MgSnS2 in R-3m, pressure: 2 GPa by HSE → volume 21 Å³/atom
CaZrP2 in R-3m by DFT-LDA → volume 20 Å³/atom
LaRh2GaGe in I4mm by OFR2 → volume 18 Å³/atom
Ca3PdAg2 in P4/mmm by DFT-LDA → volume 22 Å³/atom
TiRu2PtAl2 in Cmmm by HSE → volume 14 Å³/atom
orthorhombic nickel monosilicide in Pnma by DFT-LDA → volume 11 Å³/atom; vs experimental value: volume 12.15 Å³/atom (diffraction)
CsAuO2 in C2/m by GGA-PBEsol → volume 20 Å³/atom
ScGe in P21/m by HSE → volume 19 Å³/atom
Cu2In in Cmcm, biaxial ε_∥ = +0.5%, (001) plane by CHGNet 0.3.0 (machine-learned potential) → volume 16 Å³/atom
ZnAl2HfN4 in I-42m by r²SCAN → volume 12 Å³/atom
CdRh2Zn in Fm-3m by PET-OMAD-S (machine-learned potential) → volume 15 Å³/atom
Nb4Se7S in P3m1 by r2SCAN+rVV10 → volume 22 Å³/atom